First-principles data

Calculations on SnCaO₃ (#148) ((0001)-plane biaxial strain: +1%) with DFT (r2SCAN) yield an E(ε) − E(0) of 2.568 meV per atom and an average in-plane stress (σ_xx + σ_yy)/2 (tensile > 0) of 3.053 GPa.

With DFT (PBEsol), we obtain for ZnRh₃Ca₂ (#166) a resistivity ρ at 300 K of 46.9 micro-ohm cm.

Calculations on ZnCdGeO₄ (#26) with hybrid DFT (HSE06) (remark: doubtful: it relaxed to a cell whose proportions differ from the given one's by over 8%) yield a lowest optical-branch frequency at the BZ center (negative for an imaginary mode) of -25.04 cm-1.

With hybrid DFT (HSE06), we obtain for WTi₃ (#38) a density of states within about 0.2 eV of the Fermi energy of 1.012 states/eV per atom and a ⟨v_F⟩ of 3.281 10⁵ m/s.

Calculations on AgHfSc₂ (#123) with PET-OMat-S (machine-learned potential) (remark: without LO-TO splitting) yield an ω_max(Γ) of 176 cm-1.

With PET-OMAD-S+D3(BJ) (machine-learned potential), we obtain for AlScSb₂S₆ (#160) (remark: doubtful: the cell is unstable against strain in DFT) a bulk elastic modulus of 49 GPa.

Calculations on NbBiO₄ (#15) (biaxially strained by +2% in the (001) plane, cell otherwise fixed) with hybrid DFT (HSE06) yield a computed E_g (direct) of 4.016 eV. In the lab, NbBiO4 (P-1) shows an optical gap of 3.36 eV (at an unstated temperature, by diffuse reflectance, on a polycrystal).

Calculations on NiNbSi (#189) with DFT (r2SCAN) yield a resistivity ρ at 300 K of 121.6 micro-ohm cm.

With HSEsol, we obtain for LaMgAg (I4/mmm) a density of states within about 0.2 eV of the Fermi energy of 0.756 states/eV per atom.

Calculations on PbAgBr₃ (#6) (biaxially strained by +2.4% in the (001) plane, cell otherwise fixed) with DFT (r2SCAN) yield a computed band gap of 2.66 eV.

With MACE-MPA-0+D3(BJ) (machine-learned potential), we obtain for C₂BiO₃ (#12) ((100)-plane biaxial strain: -0.8%) an E(ε) − E(0) of 0.760 meV per atom and an average in-plane stress (σ_xx + σ_yy)/2 (tensile > 0) of -1.069 GPa.

Calculations on Be2ZnCdTe4 (Pc) with SevenNet-0 (machine-learned potential) yield a bulk elastic modulus of 47 GPa.